First-principles data

- corundum-type indium oxide (R-3c, #167), (0001) surface, 4.9 Å thick: r²SCAN+rVV10 electron affinity (EA) 4.10 eV [measured: In2O3 (Ia-3): electron affinity = 4.5 eV]
- rutile zinc fluoride (P42/mnm, #136), (1 1 0) surface, 6.7 Å thick: WC electron affinity (EA) 4.88 eV
- lead selenide, film, in (110) orientation,, thickness ≈ 9 Å: HSE06@PBE electron affinity (EA) 3.50 eV
- SnGeNBr, two-dimensional structure: SCAN electron affinity (EA) 4.53 eV
- rhombohedral chromium(III) chloride, two-dimensional structure, number of layers: 2: rev-vdW-DF2 electron affinity (EA) 5.04 eV
- VSnO4 (Cmmm), (100) surface, 6.5 Å film: PBEsol electron affinity (EA) 6.15 eV
- ordered AlSe0.5S0.5 (R3m, #160), two-dimensional structure, number of layers: 2: PBE+D3(BJ) (remark: doubtful) electron affinity (EA) 4.14 eV
- beta-silicon nitride, (0001) surface, 5.8 Å thick: PBE electron affinity (EA) 3.77 eV [measured: Si3N4 (amorphous): electron affinity = 2.1 eV]
- tiemannite (mercury selenide), (1 1 0) surface, 4.3 Å thick: HSE06 electron affinity (EA) 3.93 eV
- cubic sodium bismuthide, (1 1 0) surface, 5.4 Å thick: MS2 electron affinity (EA) 2.86 eV
- orthorhombic perovskite scandium aluminate, (0 0 1) surface, 5.0 Å thick: PBE electron affinity (EA) 2.81 eV
- WMoTe4 (Pmma), sheet, 1 layer: LDA electron affinity (EA) 4.05 eV
- MoO3-II (P21/m), sheet, 2 layers: rev-vdW-DF2 electron affinity (EA) 6.99 eV [measured: MoO3 (Pnma): electron affinity = 6.4 eV]
- chalcopyrite copper aluminum diselenide (I-42d, #122), (1 1 0) surface, 5.9 Å thick: PBEsol electron affinity (EA) 4.87 eV
- chalcopyrite CaGeN2, (1 1 0) surface, 7.7 Å thick: PBEsol+D3(BJ) electron affinity (EA) 2.57 eV
- zinc oxide, (10-10) surface, 11.2 Å thick: PBEsol electron affinity (EA) 4.98 eV [measured: electron affinity = 4.6 eV (single crystal, (10-10) face, sputtered and annealed, extrapolated to time zero after annealing, ARUPS)]
- In3Ga3S2Se4 (Cm), sheet, 1 layer: PBEsol+D3(BJ) (remark: doubtful) electron affinity (EA) 4.09 eV
- ZrSiC2 (R3m, #160), (11-20) surface, 6.6 Å thick: r2SCAN electron affinity (EA) 2.69 eV
- wurtzite boron phosphide (P63mc, #186), (11-20) surface, 9.5 Å thick: r2SCAN electron affinity (EA) 4.29 eV
- Sn3TeSSe4, two-dimensional structure: r2SCAN (remark: doubtful) electron affinity (EA) 5.15 eV
- rhombohedral indium monoselenide, two-dimensional structure, 1L: HSE06 electron affinity (EA) 4.05 eV [measured: InSe (layered, R3m): electron affinity = 4.45 eV (few layers)]
- NaAlGe (P4/nmm, #129), (1 0 0) surface, 8.3 Å thick: r2SCAN electron affinity (EA) 3.12 eV
- In2MoO6 (P42/mnm, #136), (0 0 1) surface, 9.6 Å thick: PBEsol electron affinity (EA) 3.47 eV
- low cristobalite (silica), (0 0 1) surface, 5.3 Å thick: HSE06@PBE electron affinity (EA) 3.74 eV [measured: SiO2 (phase not stated): electron affinity = 0.9 eV]